Calculated properties

Within MACE-MPA-0 (machine-learned potential), WRuNb2O8 in #2 is found to have an average volume per atom of 11.0 Å3/atom. zinc-blende AlP in #216 was studied in RPBE, where its average volume per atom equals 21.3 Å3/atom. Within PBE, PbMgO2 in #129 is found to have an average volume per atom of 15.5 Å3/atom. Within SevenNet-0 (machine-learned potential), HgCd in R-3m is found to have an average volume per atom of 25.1 Å3/atom. orthorhombic tridymite (SiO2) in C2221 was studied in PBEsol, where its average volume per atom equals 15.3 Å3/atom. As measured, it has a volume of 15.08 Å³/atom (diffraction). fluorite CaF2 was studied in PBEsol, where its average volume per atom equals 13.3 Å3/atom. As measured, CaF2 (Fm-3m) has a volume of 13.59 Å³/atom (298 K, diffraction). ZrSi2O6 in #21 was studied in PBEsol, where its average volume per atom equals 17.1 Å3/atom. Within PBEsol, rock-salt YSe is found to have an average volume per atom of 23.0 Å3/atom. Measurements on it find a volume of 23.19 Å³/atom (diffraction). Within LDA, PbSn3S4 in #221 is found to have an average volume per atom of 23.4 Å3/atom. Within PBE, ReCoSr2O6 in #87 (remark: not the ground state) is found to have an average volume per atom of 12.5 Å3/atom. When ReCoSr2O6 (I4/m) is measured, the volume is 12.30 Å³/atom (diffraction). Sb4S3Te3 in #12 was studied in PET-OMAD-S (machine-learned potential), where its average volume per atom equals 27.9 Å3/atom. Within LDA, PbSnCdCl6 in #149 is found to have an average volume per atom of 26.5 Å3/atom. Within Stillinger-Weber (force field), Hg4Zn4S4TeSe3 in #156 is found to have an average volume per atom of 24.7 Å3/atom. Within PBE, Zn2Ge2As3P in C2 is found to have an average volume per atom of 22.7 Å3/atom. NiFeB2 in #38 was studied in PET-OMat-S (machine-learned potential), where its average volume per atom equals 8.0 Å3/atom. Within LDA, rock-salt AgCl is found to have an average volume per atom of 19.5 Å3/atom. In experiments on it, the volume is 21.33 Å³/atom (diffraction). Within PBE, SnAu8K2Ge3 in #42 is found to have an average volume per atom of 23.2 Å3/atom. NbV2TaO10 in #38 was studied in PET-OMat-S (machine-learned potential), where its average volume per atom equals 16.2 Å3/atom. Within PBE, CaGaAl2As in P3m1 is found to have an average volume per atom of 22.4 Å3/atom. ZnCd2S2Se in #119 was studied in r2SCAN, where its average volume per atom equals 24.4 Å3/atom. Within MACE-MPA-0 (machine-learned potential), Al4GaAs5 in #160 is found to have an average volume per atom of 23.4 Å3/atom. InAlK2Te4 in #121 was studied in PBEsol, where its average volume per atom equals 32.3 Å3/atom. Within PET-MAD-S 1.6+D3(BJ) (machine-learned potential), AlInN2 in #122 is found to have an average volume per atom of 12.6 Å3/atom. Within PBE+D3(BJ), In6TeSe2S3 in #8 is found to have an average volume per atom of 28.8 Å3/atom.